Calculations on ZrPtS₄ [P2/m] with GW (G₀W₀@PBE) yield a computed band-gap energy of 1.24 eV. Calculations on Na₂H₃CO₄F [P2₁/m] (-1% equibiaxial strain in (010)) with r2SCAN yield a lattice parameter along the a axis of 4.969 Å, a cell length b of 6.231 Å, a c of 7.034 Å, a mass density of 2.294 g cm⁻³, an average nearest-neighbor distance of 1.356 Å and a shortest bond length from Na to its first coordination sphere of 2.318 Å. Calculations on Nb3MoRu5Co3 [Pmm2] (+2% uniaxial strain along [001], other dimensions held) with PBE yield an average nearest-neighbor distance of 2.656 Å, a shortest bond length from Nb to its first coordination sphere of 2.592 Å and a first-shell Nb bond distance (max.) of 2.965 Å. With GW (G₀W₀@PBE), we obtain for matlockite (PbFCl) a computed band-gap energy of 5.23 eV. As measured, it has a band gap of 5.2 eV (single crystal, reflection spectroscopy). Calculations on MgVO3 [Cmcm] with r2SCAN yield an atomic volume of 13.9 Å3/atom. When MgVO3 (Cmmm) is measured, the volume is 13.88 Å³/atom (diffraction). Calculations on C15 ZrV2 [Fd-3m] with PBE+rVV10L yield a density of states within about 0.2 eV of the Fermi energy of 2.088 states/eV per atom. With r2SCAN, we obtain for Ta2MoSi6 [I4/mmm] a density of states within about 0.2 eV of the Fermi energy of 0.211 states/eV per atom. Calculations on VTi3Si8 [Amm2] (on the lattice of HfTi3Si8) with r2SCAN yield an average nearest-neighbor distance of 2.509 Å and a mean V-site bond distance (CN = 10) of 2.671 Å. With SevenNet-l3i5 (machine-learned potential), we obtain for Zr₂GeO₆ [I4/mmm] a ΔHf of -2.48 eV/atom. With PBEsol, we obtain for SnGe2O3 [P4/mmm] a density of states within about 0.4 eV of the Fermi energy of 0.268 states/eV per atom. Calculations on rock-salt germanium carbide with rSCAN yield an atomic volume of 10.2 Å3/atom. Calculations on Zr2MoWFe8 [P3m1] with PET-OMat-S (machine-learned potential) (remark: without LO-TO splitting) yield a highest-frequency Γ mode without LO–TO splitting of 338 cm^-1. Calculations on defect chalcopyrite mercury indium selenide with PBE yield a computed band-gap energy of 0.65 eV. Measurements on it find a band gap of 1.58 eV (experimental column of Table 2). With PET-OMat-S (machine-learned potential), we obtain for LaGaAs [I-4m2] (-3% biaxial strain in the (100) plane) an E_strain of 12.50 meV atom⁻¹ and a mean in-plane stress (negative in compression) of -2.542 GPa. Calculations on ScLuAl2O6 [I-42m] with r2SCAN yield an average electron effective mass of 1.16 m₀. With MACE-MPA-0+D3(BJ) (machine-learned potential), we obtain for Al2TaNbO8 [Cm] a GH of 73.60 GPa, a Hill Young's modulus EH of 193.3 GPa, an isotropic Poisson ratio (VRH) of 0.314, a vL (polycrystal) of 7.197 km s⁻¹, a transverse sound velocity vt of the polycrystalline aggregate of 3.751 km s⁻¹ and a θD from elastic constants of 544.9 K. With PBE, we obtain for LiLa₂RuO₆ [P2₁/c] (+1.5% equibiaxial strain in (100)) (remark: not the ground state) a first-shell Ru bond distance (max.) of 1.988 Å and a perpendicular strain ε⊥ along the (100) normal of -1.009 %. Calculations on a nanosheet of Ti₄SeS₇ (-0.75% uniaxial strain along the shortest lattice vector) with LDA (remark: doubtful: the cells may differ in a second way, such as a distortion that only some of them made, so their differences needn't come from the stated change) yield an E_strain of 0.466 meV atom⁻¹ and a uniaxial stress (tension positive) of -0.732 N/m. With SCC-DFTB (tight binding), we obtain for hcp Ag [P63/mmc] (+0.5% uniaxial strain along [0001]) an atomic volume of 19.3 Å3/atom. Experimentally, unstrained Ag (P63/mmc) has a volume of 17.81 Å³/atom (diffraction). With HSE06@PBE, we obtain for a sheet of Sb2S3 an electron affinity of 3.89 eV. With GFN1-xTB (tight binding), we obtain for NbSi5C6 [P3m1] (remark: without LO-TO splitting) a highest-frequency Γ mode without LO–TO splitting of 822 cm^-1. With r²SCAN+rVV10, we obtain for InGaS₂ [P-6m2] (+3% equibiaxial strain in (0001)) a lowest ω_opt(Γ) (< 0 if imaginary) of 28.12 cm^-1. Calculations on W₂MoSi₆ [C222] with PET-MAD-S 1.6 (machine-learned potential) (remark: without LO-TO splitting) yield a highest-frequency Γ mode without LO–TO splitting of 425 cm^-1. With PBEsol, we obtain for trimanganese tetroxide [Fdd2] an atomic volume of 10.8 Å3/atom. When Mn3O4 (I41/amd) is measured, the volume is 11.22 Å³/atom (diffraction). Calculations on Ti₄Co₅Ni [P4/mmm] with r2SCAN (remark: doubtful) yield an atomic volume of 12.9 Å3/atom. With PBE, we obtain for IrPtO₄ [Cmmm] (ε_[100] = -1%, uniaxial) a density of states within about 0.2 eV of the Fermi energy of 0.692 states/eV per atom, an E_strain of 1.418 meV atom⁻¹ and a uniaxial stress (+ tensile, − compressive) of -3.883 GPa. Calculations on HfPtS₄ [P2/m] (+0.75% equibiaxial strain in (100)) with MS2 yield an average electron effective mass of 0.45 m₀. With SCAN, we obtain for Nb₂Se₅ [I4/mmm] a density of states within about 0.2 eV of the Fermi energy of 0.490 states/eV per atom. With PET-MAD-S 1.6 (machine-learned potential), we obtain for W₄MoN₅ [Cm] a compression modulus of 333 GPa. Calculations on Ba₄MgZnAs₄ [I222] (-2.25% equibiaxial strain in (001)) with PBE yield a lattice parameter along the a axis of 6.526 Å, a cell length b of 6.908 Å, a c of 13.81 Å, a mass density of 5.008 g cm⁻³, an average nearest-neighbor distance of 2.902 Å and a shortest bond length from As to its first coordination sphere of 2.622 Å. With PBEsol, we obtain for a nanosheet of Hf₂TiSnS₈ (uniaxial strain εyy = +1%, y in-plane and ⊥ shortest lattice vector) an in-plane lateral strain of -0.177 %. Calculations on Cd₄SSe₂Te [Pm] with HSE06@PBE yield a computed smallest valence-to-conduction band gap at the same k-point of 0.953 eV.